PBEsol run on C₂TaV (P4/mmm), neutral nitrogen interstitial, cell size N_atoms = 32 finished: electronic density of states near the Fermi level (within about 0.4 eV) = 0.438 states/eV per atom
PBE run on MgSiO₃ (magnesium metasilicate) (R32) finished: bulk modulus B0 = 203 GPa [experiment: MgSiO3 (orthorhombic perovskite, Pnma): bulk modulus = 254 GPa]
PBE+D3 run on demicheleite-(Br) (bismuth sulfide bromide), tellurium dopant on a bromine site, 25% Te-doped finished: total spin moment ms of the cell = 0.999 Bohr magnetons, highest spin magnetic moment among all atomic sites = 0.486 Bohr magnetons
PBEsol run on calcite-type InBO3 (R-3c), neutral In vacancy, 40-atom cell finished: calculated max. energy gap near EF = 2.884 eV, calculated gap between the highest occupied and lowest unoccupied levels = 0.000 eV [experiment: undoped InBO3 (R-3c): band gap = 5.4 eV (powder)]
PBEsol run on AuCuSn₂ (Imm2), (010) facet, 15.7-Å-thick slab finished: electronic density of states near the Fermi level (within about 0.2 eV) = 0.450 states/eV per atom
LDA run on AsIn₂P (P3m1), (112̄0) facet, 4.2-Å-thick slab finished: calculated band gap = 1.78 eV
PBE run on Hf₂P₂S (P3̄m1), (101̄1) facet, 9.3-Å-thick slab finished: calculated band gap = 0.00 eV
PBEsol run on LaPtSb (F4̄3m), neutral antimony vacancy defect, 24-atom cell, μi = μi(pure element) finished: formation enthalpy = 3.10 eV
PBEsol run on AlGaIn₂O₆ (P6̄m2), cadmium dopant on an indium site, site fraction 1/6 finished: cell parameter a = 3.297 Å, lattice parameter c = 11.98 Å, average distance from the dopant site to its 6 nearest neighbors = 2.261 Å, relative variation of the volume per atom = 0.638 %
LDA run on orthorhombic perovskite calcium zirconium oxide, (100) facet, 8.7-Å-thick slab (remark: doubtful: it includes the strain energy of another functional's geometry) finished: surface energy σ = 1.57 J m⁻²
PBEsol run on C₂SiV (P3m1) finished: electronic density of states near the Fermi level (within about 0.2 eV) = 0.414 states/eV per atom
r2SCAN+rVV10 run on N₂VW (Imm2) finished: electronic density of states near the Fermi level (within about 0.4 eV) = 0.490 states/eV per atom
PBEsol run on BeHgZnTe3 (Cm), (010) surface, 8.5 Å film finished: electron affinity = 3.58 eV
PBE run on 2H-zinc sulphide, bromine dopant on a sulfur site, site fraction 1/18 finished: calculated max. energy gap near EF = 1.949 eV, calculated gap between the highest occupied and lowest unoccupied levels = 0.000 eV [experiment: undoped ZnS (2H, P63mc): band gap = 3.91 eV (2 K, gap at Gamma)]
PBEsol run on Li₂PtSb (F4̄3m), (110) facet, 18.0-Å-thick slab finished: work function φ = 4.06 eV
PBE run on CoRh (P6̄m2), (112̄0) facet, 8.0-Å-thick slab finished: electronic density of states near the Fermi level (within about 0.2 eV) = 1.347 states/eV per atom, spin polarization near EF = -35.17 %, highest spin magnetic moment among all atomic sites = 2.138 Bohr magnetons
r2SCAN run on rutile MgF2 (P42/mnm), neutral Mg vacancy, 24-atom cell, Mg-rich finished: formation enthalpy = 14.00 eV
r2SCAN run on Ga5AlPAs5 (Pm), neutral As-on-Ga antisite (site 5 of 5), 24-atom cell, from the pure elements (remark: doubtful: it includes the strain energy of another functional's geometry) finished: formation enthalpy = 2.28 eV
LDA run on TiTa2NbC4 (P2/m) (remark: doubtful: it includes the strain energy of another functional's geometry) finished: formation energy from the elements = -0.75 eV atom⁻¹
PBE0@PBE run on BiSb3Se2Te4 (Cm) (remark: doubtful: the step to a band edge, which was taken from another method's bands, may not hold here) finished: calculated band gap = 0.26 eV
PBE run on Fe₂O₁₄P₄Sr (P1̄), neutral iron antisite on the phosphorus site (site 2 of 2), cell size N_atoms = 42 (remark: not the ground state) finished: total spin moment ms of the cell = 23 Bohr magnetons, highest spin magnetic moment among all atomic sites = 3.837 Bohr magnetons
optB88-vdW run on Mo₃S₈Sn (P6̄m2), neutral tin antisite on the sulfur site (site 3 of 4), cell size N_atoms = 36 finished: electronic density of states near the Fermi level (within about 0.4 eV) = 0.264 states/eV per atom
PBEsol run on GaSbTi (Fdd2), (100) facet, 6.6-Å-thick slab finished: electronic density of states near the Fermi level (within about 0.2 eV) = 0.910 states/eV per atom
PBE run on B2 LaMg (Pm-3m) finished: volume per atom = 31.2 Å3/atom [experiment: volume = 31.29 Å³/atom (diffraction)]